Computed values

Within MACE-MPA-0 (machine-learned potential), SnPbSc₂O₆ in R3̄ is found to have a volume of 15 Å³/atom. Sn₆CuPd₅ in P3̄m1 was studied in DFT (PBEsol) (remark: without LO-TO splitting), where its highest zone-center phonon frequency equals 217 cm-1. Within WC, EuSr in Cmmm is found to have a net magnetic moment of 0.0 μB/atom. SnVSe₄ in P3̄m1 (without spin polarization) was studied in rSCAN, where its calculated band gap equals 0.0 eV. ReSrO₃ in P6₃mc was studied in vdW-DF-C09, where its formation energy equals -2.2 eV/atom. TiGeO₄ in P4̄2₁m (same cell size and shape as SnGeO₄) was studied in DFT (PBE) (remark: doubtful), where its mean electronic relative permittivity equals 6.761 and its long-wavelength refractive index (mean over directions) equals 2.600. GaSc₅N₆ in P6̄m2 was studied in DFT (PBEsol), where its transverse speed of sound in a polycrystal equals 4.127 km/s and its elastic Debye temperature equals 588.3 K. Within rev-vdW-DF2, MoSn2S6 in C2/m is found to have a net magnetic moment of 0.1 μB/atom. Experiment gives WSSe (P3m1) an optical gap of 1.89 eV (film, 1 layer, 4 K, reflectance contrast and photoluminescence). Within HSE06@PBE, WSSe in Pm (-3.6% biaxial strain in (001), no Poisson relaxation) is found to have a calculated band gap of 1.3 eV. Co₃Zr₃GeSi₂ in P6̄2m was studied in DFT (PBE), where its formation energy equals -0.7 eV/atom. A sheet of MoSTe was studied in WC, where its calculated smallest direct gap equals 1.531 eV. Ta₂LiKO₆ in R3 was studied in HSE06@PBE, where its calculated smallest direct gap equals 4.678 eV. L10 FePt in P4/mmm (+0.8% biaxial strain in the (001) plane) was studied in SevenNet-0 (machine-learned potential), where its energy relative to the unstrained cell equals 1.244 meV/atom and its mean in-plane stress, positive in tension equals 1.730 GPa. As measured, Si0.5Ge0.5 (diamond-type random alloy, Fd-3m) has a highest zone-centre phonon of 490 cm⁻¹ (film, 300 K, Raman scattering). SiGe in Pmma (-1.2% biaxial strain in the (100) plane) was studied in Tersoff (force field) (remark: without LO-TO splitting), where its highest zone-center phonon frequency equals 519 cm-1. NiAs-type niobium(II) sulfide was studied in r2SCAN meta-GGA (remark: doubtful: it relaxed to a cell whose proportions differ from the given one's by over 8%), where its density of states within about 0.2 eV of the Fermi level equals 1.008 states/eV per atom and its mean Fermi velocity equals 3.609 10⁵ m/s. In experiments on Rb2PdC2 (P-3m1), the highest zone-centre phonon is 1842 cm⁻¹ (powder, Raman). Rb2PdC2 in P-3m1 was studied in DFT (PBEsol) (remark: without LO-TO splitting), where its highest zone-center phonon frequency equals 1823 cm-1. Within r2SCAN meta-GGA, Sn₂CuAu in Pnnm (ε_[010] = +1%, uniaxial) is found to have a longest distance from Cu to its first shell of neighbours of 2.883 Å. Within LAK, ScMgTe₂I in I4̄m2 is found to have a calculated smallest direct gap of 1.452 eV. NaLiS2 in P63/mmc was studied in MS2, where its calculated band gap equals 1.9 eV. Within r2SCAN meta-GGA, NaAsNCl in R3m is found to have a lattice constant a of 3.308 Å, a lattice constant c of 20.22 Å, a density of 3.832 g/cm³ and a mean distance to the nearest neighbour of 2.363 Å. Within DFT (PBE), SnTiPb₂O₆ in Amm2 (shear strain of +4.5% between the [001] and [010] directions) (remark: doubtful) is found to have a hole mass (harmonic mean over directions) of 0.735 m_e. Ir6MoSi6 in P6/mmm was studied in revPBE (remark: doubtful: it includes the strain energy of another functional's geometry), where its formation energy equals -0.3 eV/atom. Mo₃W₄ in C2/m was studied in DFT (PBEsol), where its lattice constant a equals 9.445 Å, its lattice constant b equals 4.444 Å, its lattice constant c equals 5.218 Å, its density equals 15.59 g/cm³, its mean distance to the nearest neighbour equals 2.722 Å and its β of the conventional cell equals 95.69 °. SnSi4C5 in Cm was studied in GFN1-xTB (tight binding), where its bulk modulus equals 195 GPa.